DFT results

| crystal | symmetry | case | measured | functional | remark | result |
|---|---|---|---|---|---|---|
| GaPW2 | P4mm, No. 99 | - | - | LDA | - | mean density of states in a window of roughly ±0.2 eV centred on E_F 0.278 states/eV per atom; mean Fermi speed 3.914 10⁵ m/s |
| S2Se4Zr3 | P-3m1, No. 164 | constrained to the Pt3S2Se4 lattice | - | HSE06+D3(BJ) | doubtful: it relaxed to a cell whose proportions differ from the given one's by over 8% | mean density of states in a window of roughly ±0.2 eV centred on E_F 0.105 states/eV per atom |
| K2NbF4 | I4/mmm | - | - | r2SCAN | - | mean density of states in a window of roughly ±0.2 eV centred on E_F 0.764 states/eV per atom |
| Ag2BaGe3 | P6/mmm, No. 191 | - | - | r2SCAN+D3(BJ)-ATM | doubtful | mean density of states in a window of roughly ±0.2 eV centred on E_F 0.422 states/eV per atom |
| MoSi2Ti3 | Fmm2, No. 42 | +1% strain applied along the [010] axis | - | MS-B86bl | - | mean density of states in a window of roughly ±0.2 eV centred on E_F 0.766 states/eV per atom; strain energy 1.318 meV atom⁻¹; uniaxial stress σ (positive in tension) 2.859 GPa |
| AgPtSbZn | F-43m, No. 216 | - | - | vdW-DF3-opt2 | - | mean density of states in a window of roughly ±0.2 eV centred on E_F 0.585 states/eV per atom; mean Fermi speed 5.670 10⁵ m/s |
| cubic CTi | - | +2% strain along the [111] axis, no transverse cell relaxation | - | r2SCAN | - | mean density of states in a window of roughly ±0.2 eV centred on E_F 0.133 states/eV per atom; strain energy 6.098 meV atom⁻¹; uniaxial stress σ (positive in tension) 9.760 GPa |
| BrClTa | P3m1, No. 156 | - | - | LDA | - | mean density of states in a window of roughly ±0.2 eV centred on E_F 0.396 states/eV per atom; mean Fermi speed 5.549 10⁵ m/s; G_VRH 13.69 GPa; Hill-averaged Young's modulus 37.87 GPa; C11 154.3 GPa; C12 94.06 GPa |
| Al2CoNi3 | P2/m, No. 10 | - | - | HISS | doubtful: it relaxed to a cell whose proportions differ from the given one's by over 8% | mean density of states in a window of roughly ±0.2 eV centred on E_F 0.181 states/eV per atom; spin polarization ratio near the Fermi energy 19.69 %; highest spin magnetic moment among all atomic sites 1.899 μB |
| CuSbSn | Pmn2_1, No. 31 | - | - | r2SCAN | - | mean density of states in a window of roughly ±0.2 eV centred on E_F 0.384 states/eV per atom; polarization-averaged intraband plasma energy 5.958 eV; orientation-averaged ρλ product 12.98 10⁻¹⁶ Ω m² |
| trigonal BaSi2 | - | (10-10)-plane biaxial strain: +1.5% | - | HSEsol | - | mean density of states in a window of roughly ±0.2 eV centred on E_F 0.211 states/eV per atom; mean Fermi speed 6.073 10⁵ m/s; strain energy 3.968 meV atom⁻¹; mean biaxial stress (tension positive) 1.669 GPa |
| Li4NiZn3 | P4/mmm, No. 123 | constrained to the Mg4NiZn3 lattice | - | r2SCAN | - | mean density of states in a window of roughly ±0.2 eV centred on E_F 0.429 states/eV per atom |
| Ga4MgV2 | I4/mmm, No. 139 | - | - | PBEsol+SOC | - | mean density of states in a window of roughly ±0.2 eV centred on E_F 0.525 states/eV per atom |
| CdPdAu6 | I4/mmm | at 4 GPa | - | MS-B86bl | doubtful | mean density of states in a window of roughly ±0.2 eV centred on E_F 0.303 states/eV per atom |
| PdSr2Zn | R3m, No. 160 | - | - | r2SCAN+rVV10+SOC | - | mean density of states in a window of roughly ±0.2 eV centred on E_F 0.569 states/eV per atom |
| HfIr2Sc | I4/mmm, No. 139 | - | - | PBEsol | - | mean density of states in a window of roughly ±0.2 eV centred on E_F 0.463 states/eV per atom; mean Fermi speed 5.416 10⁵ m/s; G_VRH 75.72 GPa; Hill-averaged Young's modulus 202.1 GPa; C11 286.8 GPa; C12 142.2 GPa |
| FeAl | Imma | +1% biaxial strain in the (001) plane | unstrained FeAl (Pm-3m): ordered moment 0 μB (for Fe) | LDA | - | mean density of states in a window of roughly ±0.2 eV centred on E_F 0.881 states/eV per atom; mean Fermi speed 2.743 10⁵ m/s; spin polarization ratio near the Fermi energy -44.10 %; highest spin magnetic moment among all atomic sites 1.813 μB |
| Ga2GeRu2 | P-3m1, No. 164 | - | - | LDA | - | mean density of states in a window of roughly ±0.2 eV centred on E_F 0.502 states/eV per atom |
| C2GeSnTi4 | P-6m2, No. 187 | - | - | HSE06 | - | mean density of states in a window of roughly ±0.2 eV centred on E_F 0.310 states/eV per atom |
| GeSiW | P-62m, No. 189 | constrained to the RuGeSi lattice | - | HSE06 | doubtful | mean density of states in a window of roughly ±0.2 eV centred on E_F 0.415 states/eV per atom |
| InPSSn | R3m, No. 160 | - | - | r2SCAN | - | mean density of states in a window of roughly ±0.2 eV centred on E_F 0.155 states/eV per atom; mean Fermi speed 4.926 10⁵ m/s |
| Ga2TiZn | P4/mmm, No. 123 | - | - | LDA | - | mean density of states in a window of roughly ±0.2 eV centred on E_F 0.259 states/eV per atom; mean Fermi speed 7.315 10⁵ m/s |
| CaPtCN | P4/nmm | - | - | HSE06 | - | mean density of states in a window of roughly ±0.2 eV centred on E_F 0.170 states/eV per atom |
| La2PSe | R-3m, No. 166 | - | - | vdW-DF3-opt1 | - | mean density of states in a window of roughly ±0.2 eV centred on E_F 0.398 states/eV per atom; mean Fermi speed 6.011 10⁵ m/s |